Calculated properties

| Compound | Space group | System | Theory | Calculated bandgap [eV] | expt. |
|---|---|---|---|---|---|
| MgHfIr2 | P4/mmm | (110) surface, 4.5 Å film | HSE | 0.0 | - |
| HfTaSi | - | (100) film, about 11 Å thick (on the ordered crystal's own axes), with Zr for the outermost Ta | HSE | 0.0 | - |
| CoIr2Ru3(10-10) surface | P-3m1 | 9.2-Å-thick slab | r²SCAN | 0.0 | - |
| Co2PtNi3Al6 | P2/m | - | HSE | 0.0 | - |
| HfLi2Cl6 | R-3 | - | r²SCAN+D3(BJ) | 4.5 | - |
| RhTaSi(001) surface | Pnma | 10.9-Å-thick slab | r²SCAN | 0.0 | - |
| IrB(100) surface | Cmcm | 8.1-Å-thick slab | HSE | 0.0 | - |
| TiHfSi(010) surface | Pnma | 9.1-Å-thick slab | GGA-PBEsol | 0.0 | - |
| AlIn2NiIr2Ti3 | - | slab model of the (010) surface, thickness ≈ 13 Å, indices referred to the ordered cell, Mg substituted for the outermost In | r²SCAN | 0.0 | - |
| CoNi3 | Imm2 | (100) surface, 3.7 Å film | r²SCAN | 0.0 | - |
| Ti2Mg2SrO7 | Cm | - | r²SCANh | 2.3 | - |
| CuAgLi5 | Imm2 | - | r²SCAN+D3(BJ) | 0.0 | - |
| Nb3WMo2 | Cm | (010) surface, 8.0 Å film | HSE | 0.0 | - |
| HfNbInC | P-3m1 | (11-20) surface, 8.1 Å film | HSE12s | 0.0 | - |
| Pt2Co(10-10) surface | P-62m | 18.9-Å-thick slab | HISS | 0.0 | - |
| MgLi2SiS4 | I-42m | - | r²SCAN | 3.7 | - |
| Ir2ZnAl | Fm-3m | (110) surface, 12.7 Å film | r²SCAN-L | 0.0 | - |
| HfCuKS3 | Cmcm | - | vdW-DF-C09 | 0.7 | band gap = 1.7 eV (powder, diffuse reflectance) |
| LaRhSi | P213 | (001) surface, 6.3 Å film | HSE | 0.0 | bulk LaRhSi (cubic, P213): band gap = 0 eV (a metal, no gap) |
| Zn6Ir2Mg | - | slab model of the (11-20) surface, ~7 Å thick ({10-10} of the parent hexagonal lattice), outermost Zn replaced by Cd | HSE | 0.0 | - |
| CsPo(11-20) surface | P63/mmc | 9.3-Å-thick slab | HSE | 0.0 | - |
| Y2Ni2Ga | Immm | - | vdW-DF-cx | 0.0 | - |
| Pt2Sn | I4/mmm | (100) surface, 9.8 Å film | r²SCAN | 0.0 | - |
| BiAuMgTe3(010) surface | P21/m | 8.8-Å-thick slab | HSE | 1.6 | - |